{"compound": "CuSe2", "space_group": "P63/mmc", "method": "BLYP", "density of states within about 0.2 eV of the Fermi energy [states/eV per atom]": 0.583}
{"compound": "CsSe", "space_group": "P-6m2", "method": "PET-MAD-S 1.6 (machine-learned potential)", "atomic volume [A^3/atom]": 44.0}
{"compound": "barium strontium calcium selenide BaSr2CaSe4", "space_group": "No. 10", "method": "AM05", "directional harmonic mean hole mass ⟨1/mh*⟩⁻¹ [m_0]": 0.418}
{"compound": "Ga6P3NSb2", "space_group": "No. 8", "method": "HSE06", "theoretical bandgap [eV]": 0.00}
{"compound": "Co-Ni-Pt compound Co2Ni4Pt3", "space_group": "No. 12", "method": "r²SCAN+rVV10", "atomic volume [A^3/atom]": 12.4}
{"compound": "mercury gallium bromide HgGaBr4", "space_group": "No. 2", "method": "HSE06+D3(BJ)", "lowest optical phonon frequency at Γ (imaginary shown as negative) [cm^-1]": 21.44}
{"compound": "Rh-Ni-Mg-In compound RhNiMgIn", "space_group": "No. 47", "method": "PBEsol", "remark": "doubtful: the cell and its end members may not have kept one structure", "energy of mixing ΔE_mix (reference states: RhNiMg2 and RhNiIn2, both in space group P4/mmm) [meV per atom]": -85.73}
{"compound": "In2Al2As3Sb", "space_group": "No. 160", "system": "+3% uniaxial strain along [1-100]", "method": "HISS", "theoretical lowest direct bandgap [eV]": 0.507, "strain energy Es [meV per atom]": 7.162, "uniaxial stress (tension positive) [GPa]": 2.922}
{"compound": "orthorhombic CZSiS", "system": "+1.5% biaxial strain in the (001) plane", "method": "r2SCAN", "lattice constant a [Å]": 7.422, "lattice parameter b [Å]": 6.506, "cell length c [Å]": 6.065, "ρ [g/cm³]": 3.955, "mean NN distance [Å]": 2.210, "shortest center-to-vertex distance in the Cu coordination polyhedron [Å]": 2.285, "observed": "Cu2ZnSiS4 (Pmn21): a = 7.437, b = 6.4, c = 6.139 Å (single crystal, 296 K, single-crystal X-ray diffraction, on the paper's own axes); unstrained Cu2ZnSiS4 (orthorhombic, Pmn21): density 3.94 g/cm³"}
{"compound": "CuGa3As2Se2", "space_group": "No. 115", "system": "at 1.5 GPa", "method": "r2SCAN", "remark": "without LO-TO splitting", "highest-frequency Γ mode without LO–TO splitting [cm^-1]": 283}
{"compound": "LuInB2O6", "space_group": "No. 148", "method": "PET-OMAD-S (machine-learned potential)", "remark": "without LO-TO splitting", "highest-frequency Γ mode without LO–TO splitting [cm^-1]": 1192}
{"compound": "CsBr (caesium bromide)", "space_group": "No. 194", "system": "started as wurtzite", "method": "WC", "theoretical lowest direct bandgap [eV]": 4.144, "observed": "CsBr (Pm-3m): band gap 7.3 eV"}
{"compound": "Cs-Na-Bi compound CsNa2Bi", "space_group": "No. 59", "system": "-0.5% uniaxial strain along [010]", "method": "HSE12s", "atomic volume [A^3/atom]": 40.7}
{"compound": "Al4N3P", "space_group": "No. 6", "method": "PET-OMAD-S (machine-learned potential)", "lowest optical phonon frequency at Γ (imaginary shown as negative) [cm^-1]": 159.5}
{"compound": "palladium gallium phosphide Pd5GaP", "space_group": "No. 123", "method": "HSEsol", "theoretical bandgap [eV]": 0.00}
{"compound": "magnesium zinc oxide Mg3ZnO4", "space_group": "No. 166", "system": "-1.5% uniaxial strain along [0001]", "method": "r2SCAN", "theoretical lowest direct bandgap [eV]": 4.247}
{"compound": "SnPb4Se2Te3", "space_group": "No. 160", "method": "HSE06", "remark": "doubtful: it includes the strain energy of another functional's geometry", "formation enthalpy [eV/atom]": -0.48}
{"compound": "Cu-Ag compound CuAg", "space_group": "No. 187", "method": "PBEsol", "elastic tensor component C13 [GPa]": 94.06, "elastic tensor component C33 [GPa]": 225.1, "elastic tensor component C44 [GPa]": 39.46, "orientationally averaged unscreened plasma frequency [eV]": 8.556, "bare in-plane plasma frequency ωp,ab [eV]": 8.541, "ħω_p,c [eV]": 8.586}
{"compound": "In-Lu-Zn compound InLuZn", "space_group": "No. 189", "system": "on the lattice of MgLuZn", "method": "PBEsol", "density of states within about 0.2 eV of the Fermi energy [states/eV per atom]": 0.560}
{"compound": "Nb3Mo", "space_group": "P4/mmm", "method": "HSEsol", "density of states within about 0.4 eV of the Fermi energy [states/eV per atom]": 0.961}
{"compound": "cesium zinc iodide CsZnI3", "space_group": "No. 36", "system": "at 3 GPa", "method": "PBEsol", "atomic volume [A^3/atom]": 34.9}
{"compound": "CsNa2ScP2O8", "space_group": "No. 164", "method": "r²SCAN+D3(BJ)-ATM", "formation enthalpy [eV/atom]": -2.75}
{"compound": "Ta-Ag-Ni-Cu compound TaAgNiCu", "space_group": "No. 119", "method": "r2SCAN", "ρ [g/cm³]": 12.07, "mean NN distance [Å]": 2.695, "lattice constant a [Å]": 3.898, "cell length c [Å]": 7.444, "mean Ag-site bond distance (CN = 12) [Å]": 2.715}
{"compound": "Sc3Sb2Se", "space_group": "No. 164", "system": "on the lattice of Y3Sb2Se", "method": "HSE12s+SOC", "theoretical bandgap [eV]": 0.00}